Computed values

B1 RbBr, at 3 GPa
functional: PET-OMAD-S (machine-learned potential)
volume per atom: 34.6 Å3/atom
measured: RbBr (Fm-3m) at ambient pressure: volume 40.65 Å³/atom (diffraction)

Cs3Sb [P63/mmc]
functional: r2SCAN
ρ_calc: 3.839 g/cm³
mean nearest-neighbour distance: 3.877 angstrom
a: 6.645 angstrom
unit-cell parameter c: 11.77 angstrom
mean first-shell distance ⟨R⟩ for the Cs site: 4.213 angstrom
measured: Cs3Sb (phase not stated): density 4.54 g/cm³ (X-ray density)

B1 HfC, -1.5% uniaxial strain along [001]
functional: PBE
volume per atom: 12.4 Å3/atom

TiSiC2 [#156]
functional: PBEsol
remark: doubtful
average electron effective mass: 0.25 m0

HfTi2CN2 [#164]
functional: PBE
density of states N(E) averaged over approximately EF ± 0.2 eV: 0.322 states/eV per atom

rock-salt CsF
functional: PBEsol
ρ_calc: 4.771 g/cm³
mean nearest-neighbour distance: 2.979 angstrom
a: 5.958 angstrom
mean bond length between the F site and its 6 nearest neighbours: 2.979 angstrom
measured: density 4.65 g/cm³, a = 6.02 Å (NaCl structure, 293 K)

NaGe2 [P-3m1]
functional: LDA
density of states N(E) averaged over approximately EF ± 0.2 eV: 0.445 states/eV per atom
Fermi-surface average of vF: 5.153 10⁵ m/s
G_Hill: 18.11 GPa
Young's modulus (Voigt–Reuss–Hill average): 46.69 GPa
C11: 104.8 GPa
C12: 31.58 GPa

wurtzite SiC, +1% biaxial strain in the (0001) plane
functional: GW (G₀W₀@PBE)
theoretical band gap Eg: 3.24 eV
measured: unstrained SiC (2H, P63mc): band gap 3.3 eV

pyrite-type NiAs2 [Pa-3]
functional: PBE
remark: doubtful: it includes the strain energy of another functional's geometry
formation energy per atom: -0.23 eV atom⁻¹

Hf4CN3 [#221]
functional: PBEsol
ρ_calc: 13.76 g/cm³
mean nearest-neighbour distance: 2.263 angstrom
a: 4.525 angstrom
mean bond length between the Hf site and its 6 nearest neighbours: 2.263 angstrom

V3Co [#223]
functional: PW91
formation energy per atom: -0.21 eV atom⁻¹

Zr3NbN4 [#221]
functional: LDA
density of states N(E) averaged over approximately EF ± 0.2 eV: 0.410 states/eV per atom